Simulation summary

When TaAl (phase not stated) is measured, the formation enthalpy is -0.416 eV/atom (298 K). DFT (r2SCAN) predicts that TaAl intermetallic in Cmmm has a formation energy of -0.28 eV per atom. DFT-PBE predicts that GeSi4C5 in I-4m2 has a bulk modulus K of 204 GPa. DFT (LDA) predicts that PbAs2CSe5 in P3m1 has a cell volume per atom of 20.5 A^3/atom. DFT-PBE gives ruthenium cobalt silicide (RuCo3Si8) in R-3m (+2.4% uniaxial strain along [1-100]) a D(E) averaged from about 0.4 eV below to about 0.4 eV above E_F of 0.379 states/eV per atom, an elastic strain energy of 3.062 meV atom⁻¹ and a uniaxial tensile stress (negative in compression) of 3.050 GPa. Experimentally, LiGaTe2 (I-42d) has a band gap of 2.41 eV (chalcopyrite, single crystal, 298 K). PBE0@PBE gives chalcopyrite LiGaTe2 in I-42d a calculated electronic band gap of 3.10 eV. Measurements on unstrained Ta2O5 (Pmmm) find a volume of 12.73 Å³/atom (diffraction). DFT-PBEsol gives Ta2O5 in Pmmn (+3% biaxial strain in the (100) plane) a cell volume per atom of 14.3 A^3/atom. GFN1-xTB (tight binding) predicts that zincblende SiGe in F-43m has a structural energy difference relative to the R3m form of 12.66 meV atom⁻¹. PET-OMAD-S (machine-learned potential) gives hafnium molybdenum nitride (HfMoN2) in P-6m2 a lowest optical phonon frequency at Γ (imaginary shown as negative) of 144.1 1/cm.